First-principles data

PBE run on InGa2Al3N6 [Cm], +1.2% biaxial strain in the (010) plane finished: strain energy = 3.656 meV atom⁻¹, average in-plane normal stress (+ tensile, − compressive) = 4.215 GPa
PBE run on Ni2GeSi [Pmn21] finished: distance from Ge to its farthest first-shell neighbor = 2.782 Å
MACE-MPA-0 (machine-learned potential) run on orthorhombic TaHf2NbSi4 [Pmmm] (remark: without LO-TO splitting) finished: maximum zone-center phonon frequency (no LO-TO splitting) = 373 cm-1
PBE+U run on BaCo2F8 [I4/mmm] finished: cell volume per atom = 25 Å³/atom
r2SCAN run on PbSnF2I2 [P4mm] finished: electron effective mass = 0.39 m_e
rSCAN run on monoclinic Bi4SSeTe4 [C2/m], at 4 gigapascals (remark: doubtful: the gap is so narrow that the bands may be crossed or inverted) finished: calculated band gap E_g = 0.1 eV
PBEsol run on SnSi3CGe3 [Cm], +2% uniaxial strain along [100], other dimensions held finished: avg. NN distance r_NN = 2.151 Å, distance from tin to the closest atom in its first coordination shell = 2.270 Å, distance from Sn to its farthest first-shell neighbor = 2.270 Å
PBE run on tetragonal BiPO4 [I41/amd] finished: cell volume per atom = 14 Å³/atom [experiment: BiPO4 (P21/m): volume = 13.44 Å³/atom (diffraction)]